Calculated properties

AgFe8 in I4/mmm, (001) in-plane biaxial strain of -2.4% by DFT-PBEsol → lattice parameter along the a axis 8.362 Å, cell parameter along the c axis 3.001 Å, ρ 8.779 g/cm3, mean nearest-neighbor separation 2.403 Å, distance from iron to the closest atom in its first coordination shell 2.316 Å, maximum first-shell Fe–neighbour separation r_max 3.001 Å
Al5NiCo2 in R-3m, pressure: 1.5 GPa by DFT-PBEsol → lattice parameter along the a axis 2.695 Å, cell parameter along the c axis 51.02 Å, ρ 4.834 g/cm3, mean nearest-neighbor separation 2.534 Å, distance from cobalt to the closest atom in its first coordination shell 2.430 Å, maximum first-shell Co–neighbour separation r_max 2.695 Å
La2Ru2CPb2 in C2/m, pressure: 1 GPa by DFT (r2SCAN) → lattice parameter along the a axis 11.98 Å, unit cell dimension b 4.365 Å, cell parameter along the c axis 7.686 Å, ρ 9.414 g/cm3, mean nearest-neighbor separation 2.379 Å, distance from carbon to the closest atom in its first coordination shell 1.855 Å
AgCuS in Cmcm, -3% biaxial strain in the (001) plane by DFT (r2SCAN) → lattice parameter along the a axis 3.817 Å, unit cell dimension b 6.563 Å, cell parameter along the c axis 8.482 Å, ρ 6.360 g/cm3, mean nearest-neighbor separation 2.278 Å, distance from sulfur to the closest atom in its first coordination shell 2.189 Å [experiment: AgCuS (Cmcm): a = 4.06, b = 6.66, c = 7.99 Å (diffraction, on the paper's own axes); unstrained AgCuS (stromeyerite, Cmcm): density 6.26 g/cm³]
Hg5Mg3S8 in R3m, pressure: 2 GPa by hybrid DFT (HSE06) → lattice parameter along the a axis 4.087 Å, cell parameter along the c axis 79.51 Å, ρ 5.771 g/cm3, mean nearest-neighbor separation 2.475 Å, distance from mercury to the closest atom in its first coordination shell 2.524 Å, maximum first-shell Hg–neighbour separation r_max 2.539 Å
AgCo3Ru in R3m by DFT (r2SCAN) → lattice parameter along the a axis 2.633 Å, cell parameter along the c axis 32.31 Å, ρ 9.905 g/cm3, mean nearest-neighbor separation 2.518 Å, distance from cobalt to the closest atom in its first coordination shell 2.442 Å, maximum first-shell Co–neighbour separation r_max 2.767 Å
NaCr3O6 in Cc by PBE+U → lattice parameter along the a axis 8.896 Å, unit cell dimension b 5.058 Å, cell parameter along the c axis 11.99 Å, lattice parameter β (conventional cell) 105.5 °
LuI3 in P63/m by HSE06+D3 → lattice parameter along the a axis 10.48 Å, cell parameter along the c axis 3.932 Å, ρ 4.936 g/cm3, mean nearest-neighbor separation 3.005 Å, distance from iodine to the closest atom in its first coordination shell 3.005 Å, maximum first-shell I–neighbour separation r_max 3.005 Å [experiment: LuI3 (BiI3 type, R-3): density 5.6 g/cm³ (single crystal)]
C6H16Al2Cl4N2 in P-1, pressure: 1 GPa by r²SCAN+D3(BJ) → lattice parameter along the a axis 6.538 Å, unit cell dimension b 7.092 Å, cell parameter along the c axis 7.880 Å, ρ 1.657 g/cm3, mean nearest-neighbor separation 1.308 Å, distance from chlorine to the closest atom in its first coordination shell 2.111 Å
In2WOF5 in I4mm, pressure: 12 GPa by DFT (r2SCAN) → lattice parameter along the a axis 5.548 Å, cell parameter along the c axis 8.019 Å, ρ 7.058 g/cm3, mean nearest-neighbor separation 2.074 Å, distance from oxygen to the closest atom in its first coordination shell 1.730 Å, maximum first-shell O–neighbour separation r_max 1.730 Å
RuCoSi in P4/nmm by DFT-PBEsol → lattice parameter along the a axis 3.509 Å, cell parameter along the c axis 5.806 Å, ρ 8.740 g/cm3, mean nearest-neighbor separation 2.312 Å
SnY2C in P6_3/mmc, -2.4% uniaxial strain parallel to [11-20] by DFT (r2SCAN) → lattice parameter along the a axis 3.633 Å, cell parameter along the c axis 15.77 Å, ρ 5.773 g/cm3, mean nearest-neighbor separation 2.681 Å, distance from tin to the closest atom in its first coordination shell 3.329 Å, maximum first-shell Sn–neighbour separation r_max 3.633 Å